We ran DFT-PBEsol on tantalum arsenide in I4_1md, no. 109 (ε_biax = +1.6% in the (001) plane) and found that its energy relative to the unstrained cell is 8.593 meV/atom and its mean in-plane stress, positive in tension is 5.319 GPa.

We ran DFT (LDA) on Ge3Si in P3m1, no. 156 (ε_biax = -0.75% in the (0001) plane) and found that its lowest optical phonon at the zone centre (negative if imaginary) is 53.37 cm⁻¹.

When WMoAl10 in P312 (-1.5% uniaxial strain along [11-20], other dimensions held) is calculated with PET-OMAD-S (machine-learned potential), the energy relative to the unstrained cell is 2.686 meV/atom and the uniaxial stress, positive in tension is -3.923 GPa.

When HgCdSeTe in Pmm2, no. 25 (ε_biax = -3% in the (010) plane) is calculated with DFT-PBEsol, the volume is 30.5 Å³/atom.

When Ru2B3 in P6_3/mmc, no. 194 (ε_biax = +1% in the (0001) plane) is calculated with DFT-PBEsol (remark: without LO-TO splitting), the highest zone-center phonon is 720 cm-1.

We ran DFT-PBEsol on Sr2CaMoO6 in Fm-3m, no. 225 (at p = 2 GPa) (remark: doubtful) and found that its hole mass (harmonic mean over directions) is 1.524 m_e.

We ran DFT-PBE on SrBaHf2O6 in P4/mmm, no. 123 (ε_biax = +1.6% in the (110) plane) (remark: without LO-TO splitting) and found that its highest zone-center phonon is 697 cm-1.

We ran revPBE on a 2D sheet of Sb2SeTe2 (remark: doubtful) and found that its electron affinity is 4.16 eV.

We ran DFT-PBEsol on Si3GeO8 in Cm and found that its volume is 9.1 Å³/atom.

When Zr2GeSiO8 in I-4, no. 82 is calculated with rigid-ion Morse (force field), the volume is 10.2 Å³/atom.

When TiMoSe2Te2 in P-6m2, no. 187 is calculated with optB88-vdW, the density of states within about 0.2 eV of the Fermi level is 0.339 states/eV per atom.

We ran vdW-DF-cx on Fe3Co2Ni in P-3m1 and found that its magnetic moment is 2.07 μB/atom.

We ran DFT-r2SCAN on rock-salt vanadium mononitride and found that its density of states within about 0.2 eV of the Fermi level is 0.842 states/eV per atom and its mean Fermi velocity is 4.417 10⁵ m/s.

We ran SevenNet-0 (machine-learned potential) on InAlB2N4 in P3m1, no. 156 and found that its elastic constant C44 is 59.99 GPa, its Poisson's ratio (Hill average) is 0.401, its longitudinal speed of sound in a polycrystal is 6.851 km/s, its transverse speed of sound in a polycrystal is 2.789 km/s and its elastic Debye temperature is 446.1 K.

When Bi3SbTe6 in Pm, no. 6 (uniaxial strain ∥ [100]: +2.4%) is calculated with rev-vdW-DF2 (remark: doubtful: the gap is so narrow that the bands may be crossed or inverted), the calculated band gap is 0.11 eV.

We ran DFT-PBE on Au2PbP2 in Cmcm, no. 63 (ε_biax = +1.5% in the (010) plane) and found that its volume is 22.2 Å³/atom. Measurements on unstrained Au2PbP2 (Cmcm) find a volume of 20.64 Å³/atom (diffraction).

When Hf2Ge2PI in P4mm, no. 99 is calculated with PET-OMat-S (machine-learned potential) (remark: without LO-TO splitting), the highest zone-center phonon is 221 cm-1.

We ran r2SCAN+D3(BJ) on Ga2B2N3P in Pmm2, no. 25 and found that its density of states within about 0.2 eV of the Fermi level is 0.166 states/eV per atom.

When AgAl in Cmmm is calculated with DFT-r2SCAN, the density of states within about 0.2 eV of the Fermi level is 0.244 states/eV per atom and the mean Fermi velocity is 10.85 10⁵ m/s.

When LiPt2CuO6 in R32 is calculated with MACE-MPA-0 (machine-learned potential), the bulk modulus is 159 GPa.

When CsCl-type IrAl is calculated with DFT-PBEsol, the volume is 13.4 Å³/atom.

When SrZrN2 in R-3m (-0.8% biaxial strain in the (0001) plane) is calculated with PET-MAD-S 1.6 (machine-learned potential), the lowest optical phonon at the zone centre (negative if imaginary) is 108.8 cm⁻¹.

When ZrHfS4 in P-4m2, no. 115 is calculated with GLLB-SC, the calculated band gap is 1.93 eV.

We ran DFT-r2SCAN on ZrGeO4 in Pmn21 (+1.5% biaxial strain in the (100) plane) and found that its electron effective mass is 0.40 m_e.